Computed values

Formula	Symmetry	Case	Functional	Remark	Result	measured
zinc-blende ScN	F-43m	-	PBE	-	orientationally averaged electronic relative permittivity ε_r,∞ 6.646	ScN (Fm-3m): electronic permittivity = 8.3 (film, spectroscopic ellipsometry)
SrHgPBr	Pmm2, #25	uniaxial [010] strain of -1%	PBE+D3(BJ)	doubtful	orientationally averaged electronic relative permittivity ε_r,∞ 7.942; polarization-averaged long-wavelength refractive index 2.818	-
zinc-blende ZnTe	-	biaxially strained by +3.6% in the (001) plane, cell otherwise fixed	PBE	doubtful	orientationally averaged electronic relative permittivity ε_r,∞ 9.829	unstrained ZnTe (cubic, F-43m): electronic permittivity = 7.3 (300 K)
InGaAlP3	P3m1, #156	-	PBEsol	doubtful	orientationally averaged electronic relative permittivity ε_r,∞ 10.07; polarization-averaged long-wavelength refractive index 3.174	-
MgS	P63mc	-2.25% biaxial strain in the (11-20) plane	AM05	-	orientationally averaged electronic relative permittivity ε_r,∞ 4.065; polarization-averaged long-wavelength refractive index 2.016	unstrained MgS (Fm-3m): refractive index = 2.271 (at 589 nm, 298 K); unstrained MgS (rock salt, Fm-3m): electronic permittivity = 5.1
zinc-blende gallium mononitride	-	-	PBEsol	-	orientationally averaged electronic relative permittivity ε_r,∞ 5.966; polarization-averaged long-wavelength refractive index 2.442; optical anisotropy Δn (n_e − n_o) 0.000	electronic permittivity = 5.35 (zinc blende, single crystal, 300 K), refractive index = 2.25 (zincblende, at 1550 nm)
HfO2 (hafnium(IV) oxide)	P4_2/nmc, #137	-	LDA	-	orientationally averaged electronic relative permittivity ε_r,∞ 5.073	HfO2 (phase not stated): electronic permittivity = 4 (refractive index squared)
greenockite (cadmium monosulfide)	-	-2.4% equibiaxial strain in (11-20)	PBEsol	doubtful	orientationally averaged electronic relative permittivity ε_r,∞ 6.258; polarization-averaged long-wavelength refractive index 2.502	unstrained CdS (P63mc): electronic permittivity = 5.2; unstrained CdS (greenockite, P63mc): refractive index = 2.506 (at 589 nm, anisotropic crystal)
cubic boron monoarsenide	-	-	PBE	-	orientationally averaged electronic relative permittivity ε_r,∞ 9.863; polarization-averaged long-wavelength refractive index 3.140; optical anisotropy Δn (n_e − n_o) 0.000	refractive index = 3.04 (at 908 nm, Fabry-Perot interference)
wurtzite copper monoiodide	-	uniaxial [0001] strain of +1.6%	PBE	doubtful	orientationally averaged electronic relative permittivity ε_r,∞ 6.181; polarization-averaged long-wavelength refractive index 2.486	unstrained CuI (F-43m): electronic permittivity = 5.5 (optical dielectric constant); unstrained CuI (marshite, F-43m): refractive index = 2.385 (at 535 nm, natural crystal, Tl line)
AlN	P63/mmc	started as NiAs type	PBE	-	orientationally averaged electronic relative permittivity ε_r,∞ 5.327; polarization-averaged long-wavelength refractive index 2.308; optical anisotropy Δn (n_e − n_o) 0.041	AlN (P63mc): electronic permittivity = 4.6, refractive index = 2.15 (at 413.3 nm)
ordered Sc0.5Al0.5N	C2/m, #12	-	PBEsol	doubtful	orientationally averaged electronic relative permittivity ε_r,∞ 8.239; polarization-averaged long-wavelength refractive index 2.870	-
Al3As2Sb	I-4m2, #119	-1% equibiaxial strain in (001)	PBEsol	doubtful	orientationally averaged electronic relative permittivity ε_r,∞ 10.86; polarization-averaged long-wavelength refractive index 3.295	-
BN	F-43m	-2.4% uniaxial strain along [110]	PBEsol	-	orientationally averaged electronic relative permittivity ε_r,∞ 4.623	unstrained BN (zincblende, F-43m): electronic permittivity = 4.5
YIn2N3	P-3m1, #164	lattice fixed to that of YSc2N3	PBE	doubtful	orientationally averaged electronic relative permittivity ε_r,∞ 9.004; polarization-averaged long-wavelength refractive index 3.001	-
rhombohedral perovskite cesium trichlorogermanate	-	uniaxial [1-100] strain of -0.75%	PBE	doubtful	orientationally averaged electronic relative permittivity ε_r,∞ 3.721; polarization-averaged long-wavelength refractive index 1.929	-